Computed values

| formula | space group | method | calculated energy gap [eV] | measured |
|---|---|---|---|---|
| 24R-SiC | - | hybrid DFT (HSE06) | 2.60 | band gap 2.73 eV (24-layer polytype, optical) |
| orthorhombic Cs₂WSe₄ | No. 62 | hybrid DFT (HSE06) | 2.26 | - |
| rhombohedral PbSnTe₂ | No. 166 | HSE06 with spin-orbit coupling | 0.12 | - |
| monoclinic MgZr₂O₅ | No. 15 | hybrid DFT (HSE06) | 5.89 | - |